Calculated properties

crystal & symmetry & case & theory & remark & result & experiment \\
\hline
tetragonal Fe$_{8}$GaSn$_{5}$Ge$_{2}$ & I4/mmm, tetragonal & - & GGA-PBEsol & - & theoretical density 9.649 g/cm³; mean nearest-neighbour (NN) spacing 2.565 Å; cell length a 4.230 Å; cell length c 24.15 Å; mean bond length at the Ga site for 8-fold coordination 2.587 Å; mean bond length at the Sn site for 8-fold coordination 2.638 Å & - \\
tetragonal IrPtGe$_{4}$ & I4$_{1}$/amd, tetragonal & - & HSE & - & near-Fermi-level density of states (DOS, window half-width ≈ 0.4 eV) 0.201 states/eV per atom & - \\
Ta5Rh4Pt & P4/mmm & (110) surface, 6.0 Å film & r²SCAN & - & near-Fermi-level density of states (DOS, window half-width ≈ 0.2 eV) 0.899 states/eV per atom & - \\
orthorhombic Ca$_{2}$Ag$_{4}$Zn$_{3}$Al & C222, orthorhombic & cadmium incorporated on the zinc sublattice (CdZn) (8-fold site), substitution level 1/9 & GGA-PBEsol & - & energy of substitution 0.08 eV & - \\
ZrGe & Pnma & Ta substituting for Zr, 1 in 16 & GGA-PBEsol & - & energy of substitution 1.59 eV & - \\
monoclinic Pt$_{4}$NiCu$_{5}$ & C2/m, monoclinic & (100) face, 13.0 Å thick & HSE & - & near-Fermi-level density of states (DOS, window half-width ≈ 0.2 eV) 0.282 states/eV per atom; spin polarization around the Fermi energy -14.72 %; maximum local spin moment 1.410 μ_B & - \\
tetragonal germanium ditelluride (GeTe$_{2}$) & I$\bar{4}$2d, tetragonal & (110) face, 10.3 Å thick & HSE12 & doubtful: it includes the strain energy of another functional's geometry & surface energy 0.42 J m⁻² & - \\
monoclinic Cd$_{4}$SeTe$_{3}$ & Pc, monoclinic & bismuth incorporated on the tellurium sublattice (BiTe) (site 2 of 3), substitution level 1/12 & BLYP & doubtful & total spin moment per cell 1 μ_B; maximum local spin moment 0.341 μ_B & - \\
monoclinic Zr$_{4}$Se$_{3}$Te$_{5}$ & Pm, monoclinic & ultrathin sheet, 2 ML & MS0 & - & calculated bandgap energy 0.00 eV & - \\
tetragonal La$_{4}$AsTe$_{7}$ & P$\bar{4}$m2, tetragonal & - & r2SCAN-L & doubtful & near-Fermi-level density of states (DOS, window half-width ≈ 0.4 eV) 0.211 states/eV per atom & - \\
Sr4Zn2As2BiSb & Cm & - & WC & - & average volume per atom 29.7 A^3/atom & - \\
tetragonal La$_{2}$BiTe & I4$_{1}$/amd, tetragonal & (110) face, 9.2 Å thick & r²SCAN & - & surface energy 0.86 J m⁻² & - \\
Sr2Cu2ZnO2S2 & I4/mmm & (100) surface, 7.9 Å film & MS-PBEl & doubtful: it includes the strain energy of another functional's geometry & surface energy 0.62 J m⁻² & - \\
Ta2MoO6 & P42/mnm & (001) surface, 8.5 Å film & PET-MAD-S 1.6 (machine-learned potential) & - & surface energy 2.32 J m⁻² & - \\
trigonal Ti$_{12}$Al$_{6}$C$_{5}$N & P$\bar{3}$1m, trigonal & - & GGA-PBEsol & - & average volume per atom 13.5 A^3/atom & - \\
post-perovskite MgGeO3 & Cmcm & Nb substituting for Ge, 1 in 6 & GGA-PBEsol & - & calculated widest gap in the density of states around E$_{F}$ 2.216 eV; calculated gap between the highest occupied and lowest unoccupied levels 0.000 eV & undoped MgGeO3 (Pbca): optical gap = 5.68 eV (polycrystal, 295 K, diffuse reflectance) \\